Calculated properties

Compound, Symmetry, System, Method, Work function [eV], experiment
1T-S2Ta, -, "nanosheet, 5-layer-thick film", r2SCAN+D3(BJ), 5.11, S2Ta (P-3m1): work function = 5.2 eV
orthorhombic Mo2NiRh (110), Pmmm, film thickness 6.6 Å, r2SCAN+rVV10, 5.05, -
tetragonal Ni2VZn (110), P4/mmm, film thickness 3.6 Å, DFT (PBEsol), 4.53, -
La2CoNiO6, R-3, "(11-20) surface, 8.1 Å film", DFT (r2SCAN), 5.06, -
monoclinic BrISc, P21/m, "nanosheet, 3-layer-thick film", DFT-LDA, 3.45, -
cubic LiPbRhZr (110), F-43m, film thickness 13.7 Å, DFT (PBEsol), 3.38, -
cubic CuGaIrPd (110), F-43m, film thickness 10.6 Å, DFT (r2SCAN), 4.94, -
monoclinic AlAu8Pd2 (100), C2/m, film thickness 20.7 Å, hybrid DFT (HSE06), 4.82, -